## 2H-silicon carbide, started as wurtzite
HSE06 results
calculated band gap: 3.19 eV
measured: band gap 3.2 eV (2H)

## VMo2WS8 (Imm2, no. 44), -2.4% biaxial strain in the (010) plane
LDA results
calculated band gap: 0.00 eV

## AuAlN2 (R3m)
GGA-PBE results
calculated band gap: 0.00 eV

## MoWS4, two-dimensional (2D) nanosheet, +1% uniaxial strain in its plane, at right angles to a shortest lattice vector
GGA-PBE results
work function: 5.79 eV

## beta-Zr2N2S, -3% uniaxial strain along [1-100]
PET-MAD-S 1.6 (machine-learned potential) results
energy difference ΔE with respect to the unstrained lattice: 6.416 meV per atom
uniaxial stress σ (positive in tension): -4.634 GPa

## wurtzite cadmium selenide (P63mc, no. 186)
GGA-PBEsol results
average volume per atom: 28.1 Å^3/atom
measured: volume 28.05 Å³/atom (diffraction)

## CsMgF3 (cesium magnesium fluoride) (Pm-3m, no. 221), +2.4% biaxial strain in the (001) plane, other dimensions held
PET-MAD-S 1.6 (machine-learned potential) results
energy difference ΔE with respect to the unstrained lattice: 7.965 meV per atom
mean in-plane stress σ∥ (positive = tensile): 3.340 GPa

## sulvanite (VCu3S4)
HSE06 results
calculated band gap: 2.10 eV
measured: band gap 1.55 eV (powder, optical spectroscopy)

## V2GdLaO6 (P4/mmm, no. 123)
r²SCAN results
remark: not the ground state
largest local spin magnetic moment μ_spin: 6.959 μ_B

## AgNaCl2 (P-3m1, no. 164), -2.25% biaxial strain in the (0001) plane
GGA-PBEsol results
energy difference ΔE with respect to the unstrained lattice: 2.965 meV per atom
mean in-plane stress σ∥ (positive = tensile): -0.926 GPa

## ReMoTe4 (Cm, no. 8)
PBE+D3(BJ) results
unit-cell edge length a: 14.22 Å
length of lattice vector b: 3.397 Å
unit cell dimension c: 6.165 Å
ρ_calc: 8.971 g/cc
average distance from each atom to its closest neighbor: 2.690 Å
β (conventional cell): 99.84 degrees

## Cd5SeTe4 (I4/mmm, no. 139), at 1 GPa
r²SCAN results
electronic DOS in a window of about ±0.2 eV centered on the Fermi energy: 0.355 states/eV per atom

## GaAlInSc2N5 (Cm, no. 8), +3% biaxial strain in the (001) plane
GGA-PBE results
effective mass of electrons: 0.56 mₑ

## Al2PAs (R3m, no. 160), +1.5% biaxial strain in the (0001) plane
MACE-MPA-0 (machine-learned potential) results
average volume per atom: 22.4 Å^3/atom

## FeSi (iron monosilicide) (P63/mmc, no. 194), started as wurtzite
SevenNet-l3i5 (machine-learned potential) results
relative total energy (P213 phase taken as zero): 577.4 meV per atom

## Cd2I3Cl (R-3m, no. 166), +0.8% biaxial strain in the (0001) plane
vdW-DF-cx results
effective mass of electrons: 0.43 mₑ

## InSc3Y2N6 (C2/m, no. 12)
PET-OMAD-S+D3(BJ) (machine-learned potential) results
polycrystalline shear modulus in the Voigt-Reuss-Hill approximation: 125.1 GPa
E_VRH: 308.1 GPa

## h-boron nitride (P63/mmc, no. 194), +1.6% uniaxial strain along [11-20]
LDA results
remark: doubtful
direction-averaged hole mass mh (harmonic mean): 0.949 mₑ

## TiZnMnO4 (Imma, no. 74), +1.5% uniaxial strain along [001]
GGA-PBE results
electronic DOS in a window of about ±0.4 eV centered on the Fermi energy: 0.310 states/eV per atom
degree of spin polarisation around EF: 47.01 %
largest local spin magnetic moment μ_spin: 3.831 μ_B
energy difference ΔE with respect to the unstrained lattice: 0.861 meV per atom
uniaxial stress σ (positive in tension): 1.873 GPa

## VTaTiSi6 (P2, no. 3), +2% biaxial strain in the (100) plane
PET-MAD-S 1.6 (machine-learned potential) results
average volume per atom: 14.0 Å^3/atom

## Rh2Th (P63/mmc, no. 194), at 1.5 GPa
GGA-PBEsol results
calculated band gap: 0.00 eV

## tetragonal strontium magnesium tungstate
GGA-PBE results
effective mass of electrons: 1.24 mₑ

## Ca3PF3 (Pm-3m, no. 221)
GGA-PBE results
effective mass of electrons: 0.65 mₑ

## Zn2CdS2Se (P3m1, no. 156)
GGA-PBE results
calculated band gap: 0.54 eV

## AlFeMnSb (P21, no. 4)
SevenNet-0 (machine-learned potential) results
wavenumber of the lowest-lying optical phonon at the Brillouin zone centre (negative if imaginary): 79.16 1/cm

## Zr3SiO8 (P2/m, no. 10), on the lattice of Sn3SiO8
HSE06@PBE results
calculated Eg (direct): 4.736 eV

## double perovskite Ba2MnWO6 (Fm-3m)
PBE+U results
heat of formation: -2.79 eV per atom

## Mn2LiNaSe4 (Pm, no. 6)
GGA-PBEsol results
electronic DOS in a window of about ±0.2 eV centered on the Fermi energy: 0.421 states/eV per atom
degree of spin polarisation around EF: 99.66 %
largest local spin magnetic moment μ_spin: 3.914 μ_B

## SnTiS4 (P3m1, no. 156)
LDA+SOC results
calculated Eg (direct): 0.443 eV

## beta-tridymite silica (P63/mmc, no. 194), +0.8% uniaxial strain along [0001]
PET-OMAD-S (machine-learned potential) results
energy difference ΔE with respect to the unstrained lattice: 0.672 meV per atom
uniaxial stress σ (positive in tension): 1.576 GPa

## polar orthorhombic zirconia, +1% biaxial strain in the (100) plane
rigid-ion Morse (force field) results
average volume per atom: 11.6 Å^3/atom
measured: unstrained ZrO2 (Pca21): volume 11.28 Å³/atom (diffraction)

## GeSi7C8 (P3m1, no. 156)
PET-OMAD-S (machine-learned potential) results
polycrystalline shear modulus in the Voigt-Reuss-Hill approximation: 170.0 GPa
E_VRH: 401.0 GPa
C11: 456.3 GPa
C12: 110.7 GPa
C13: 58.65 GPa
C33: 508.0 GPa